- TiWO₄ [#31], at 8 GPa: LDA (VWN) calculated band gap 0.00 eV
- WNbO₄ [#31]: PBE calculated band gap 0.00 eV
- clinoenstatite (MgSiO3) [P21/c]: PBEsol calculated band gap 4.68 eV; vs expt.: MgSiO3 (enstatite, Pbca): band gap 8.8 eV (300 K, normal-incidence specular reflectance)
- ZnMnSe₂ [#156], -1.6% biaxial strain in the (11-20) plane: BLYP (remark: doubtful: the gap is so narrow that the bands may be crossed or inverted) calculated band gap 0.14 eV
- CuBr, sheet, on the lattice of CuI: SCAN calculated band gap 1.84 eV
- cubic VSrO₃ [#221], -0.5% biaxial strain in the (111) plane: PW91 calculated band gap 0.00 eV
- NbTaP₂ [#8], at 12 GPa: HSE06 calculated band gap 0.00 eV
- tetragonal PbTiO3 [P4mm]: GW (G₀W₀@LDA) calculated band gap 3.20 eV
- GaYN₂ [#156], on the lattice of InGaN2: PBE calculated band gap 1.41 eV
- ZrSi₂O₆ [#21], +4.5% biaxial strain in the (010) plane, other dimensions held: PBE calculated band gap 4.61 eV
- MoGeSi [#107], +0.75% uniaxial strain along [001]: LDA calculated band gap 0.00 eV
- ScTaO4 [P21/c]: HSE06 calculated band gap 5.23 eV
- Sb₂TaNbS₈, isolated sheet, -1% biaxial strain in its plane: HSE06+D3(BJ)-ATM calculated band gap 0.00 eV
- PtZrS₂Se₂, isolated sheet: HSE06 calculated band gap 1.44 eV
- ε-Sn₂Au, -0.75% biaxial strain in the (001) plane: SCAN calculated band gap 0.00 eV; vs expt.: unstrained Sn2Au (Pbca): band gap 0 eV (a metal, no gap)
- BaSiN₂ [#187]: optB88-vdW calculated band gap 0.00 eV; vs expt.: BaSiN2 (Cmce): optical gap 4.1 eV (roughly, at an unstated temperature)
- Ag₂La [#191]: SCAN calculated band gap 0.00 eV
- PbFCl-type BaFBr: HSE06@PBE calculated band gap 5.99 eV; vs expt.: optical gap 7.6 eV (excitation spectrum threshold)
- Li2BiNbO6 [R-3]: GW (G₀W₀@PBE) calculated band gap 2.26 eV
- Co3Al4 [Cm]: r²SCAN calculated band gap 0.00 eV
- InScY₆N₈ [#12], +1.5% uniaxial strain along [100]: PBEsol calculated band gap 0.47 eV
- V₂HgP₄O₁₄ [#2]: r2SCANh calculated band gap 1.62 eV
- MoZrN2 [P63/mmc]: PBEsol calculated band gap 0.00 eV
- Na7LiB4O10 [P1], -1% biaxial strain in the (001) plane: PBE calculated band gap 3.71 eV